BaWSe4 (space group I4_1/amd); r2SCAN meta-GGA; cell parameter a 10.32 Å; c-axis length 8.236 Å; calculated density 4.823 g/cc; average nearest-neighbour interatomic distance 2.481 Å; min. Ba–1NN distance 3.326 Å; maximum first-shell Ba–neighbour separation r_max 3.367 Å
Sc4GaAl3N8 (space group R3m); PET-MAD-S 1.6 (machine-learned potential); lowest zone-center optical phonon frequency (negative if imaginary) 83.29 cm-1; isotropic average of the lattice thermal conductivity tensor at 300 K 8.261 W m-1 K-1; lattice contribution to the thermal conductivity normal to the c axis at 300 K 8.925 W m-1 K-1; c-axis component of the lattice thermal conductivity tensor at 300 K 6.935 W m-1 K-1; average lattice thermal conductivity of the isotopically pure crystal at 300 K 8.272 W m-1 K-1
CdLu3N (space group Pm-3m); GGA-PBEsol; mean atomic volume 19.8 Å^3/atom
NbV2Au9 (space group P-3m1); PET-OMat-S (machine-learned potential); mean atomic volume 17.8 Å^3/atom
Zr2MoAu (space group Fm-3m); HISS; calculated Eg 0.00 eV
AlSiTe3 (space group C2/m); rVV10; mean atomic volume 30.1 Å^3/atom
α-lithium oxide, uniaxially strained by +0.8% along [110]; PBEsol+D3; strain energy 0.250 meV atom⁻¹; uniaxial stress (+ tensile, − compressive) 1.275 GPa
NbP4 (space group C2/c); GGA-PBEsol; mean atomic volume 17.0 Å^3/atom
Na2Al2Po3Te (space group Fmm2); r2SCAN meta-GGA (remark: doubtful); hole conductivity effective mass (directional harmonic mean) 0.444 m0
beryllium oxide (space group F-43m), (001)-plane biaxial strain: +1.5%; WC; calculated smallest direct gap 7.015 eV [lab value: unstrained BeO (P63mc): band gap = 10.5 eV]
Ti2Mo (space group Cmcm); HSEsol+SOC; calculated Eg 0.00 eV
Hf2NiAu (space group P4mm); r2SCAN meta-GGA; mean atomic volume 17.6 Å^3/atom
NaAgCl6 (space group R-3); rev-vdW-DF2 (remark: doubtful); hole conductivity effective mass (directional harmonic mean) 3.587 m0
TlIn3Br4 (space group Cmmm); r2SCAN+SOC (remark: doubtful); me* 0.29 m0
8H-ZnS (space group P63mc), +1.6% biaxial strain in the (11-20) plane, other dimensions held; DD-RSH-CAM; calculated smallest direct gap 3.854 eV [lab value: unstrained ZnS (8H, P63mc): band gap = 3.83 eV]
Mg2LaZn2 (space group I4/mmm); GGA-PBEsol; N(E) within ~0.2 eV of EF 0.864 states/eV per atom; elastic constant C11 42.96 GPa; elastic constant C12 70.53 GPa; elastic constant C13 45.26 GPa; elastic constant C33 76.59 GPa; elastic constant C44 33.15 GPa
SrNbNO2 (space group P4mm); r2SCAN+D3(BJ)-ATM; calculated smallest direct gap 2.093 eV [lab value: SrNbNO2 (perovskite, I4/mcm): band gap = 1.8 eV (powder, UV-vis diffuse reflectance spectroscopy)]
Sr2Mo4Si3GeC2 (space group I4mm); BEEF-vdW; mean atomic volume 16.9 Å^3/atom
LaVO4 (space group I41/a); r2SCAN meta-GGA; lowest zone-center optical phonon frequency (negative if imaginary) 105.6 cm-1; isotropic average of the lattice thermal conductivity tensor at 300 K 4.842 W m-1 K-1; lattice contribution to the thermal conductivity normal to the c axis at 300 K 5.276 W m-1 K-1; c-axis component of the lattice thermal conductivity tensor at 300 K 3.975 W m-1 K-1; average lattice thermal conductivity of the isotopically pure crystal at 300 K 4.846 W m-1 K-1
In4AlP4As (space group Imm2), (010)-plane biaxial strain: +3%; HSE06 hybrid DFT; calculated smallest direct gap 1.130 eV; strain energy 19.36 meV atom⁻¹; mean biaxial stress (tension positive) 4.006 GPa
Ni4AgSb (space group C2/m); HSE06 hybrid DFT; mean atomic volume 13.0 Å^3/atom
full-Heusler Co2MnGa; HSE06 hybrid DFT (remark: doubtful); E_form -0.26 eV atom⁻¹ [lab value: formation enthalpy = -120 kJ/mol (powder, 298 K, high-temperature direct synthesis calorimetry)]
Cu7Ga (space group Fm-3m); GGA-PBEsol; electrical resistivity at 300 K 3.6 μΩ cm
BaGa3In (space group Fmm2); r2SCAN-L; N(E) within ~0.4 eV of EF 0.292 states/eV per atom
La2Cu2GeSn (space group P3m1), cell parameters taken from Y2Cu2GeSn; DFT-LDA; calculated Eg 0.00 eV
Pt3Ni2Au (space group P4/mmm); SevenNet-0 (machine-learned potential); mean atomic volume 14.7 Å^3/atom
Au3Ga3S3Te2Se (space group P31m); r2SCAN+D3(BJ); lowest zone-center optical phonon frequency (negative if imaginary) 25.57 cm-1
MgLiCuSnS4 (space group I-4); r2SCAN meta-GGA (remark: without LO-TO splitting); maximum zone-center phonon frequency (no LO-TO splitting) 382 cm-1
Zr2Pt2PbSi (space group R3m); HLE17; hole conductivity effective mass (directional harmonic mean) 0.484 m0
Sr2PdPtCd6 (space group Amm2); optB88-vdW (remark: doubtful); N(E) within ~0.2 eV of EF 0.500 states/eV per atom
InAl4PSb4 (space group I-4); PET-MAD-S 1.6 (machine-learned potential); Hill-averaged shear modulus GH 29.20 GPa; polycrystalline Young's modulus (Hill) 74.22 GPa; elastic constant C11 86.13 GPa; elastic constant C12 34.52 GPa; elastic constant C13 40.95 GPa; elastic constant C33 80.90 GPa
In4GaSb5 (space group Imm2), +2.4% biaxial strain in the (001) plane; PET-OMAD-S (machine-learned potential); strain energy 6.409 meV atom⁻¹; mean biaxial stress (tension positive) 1.248 GPa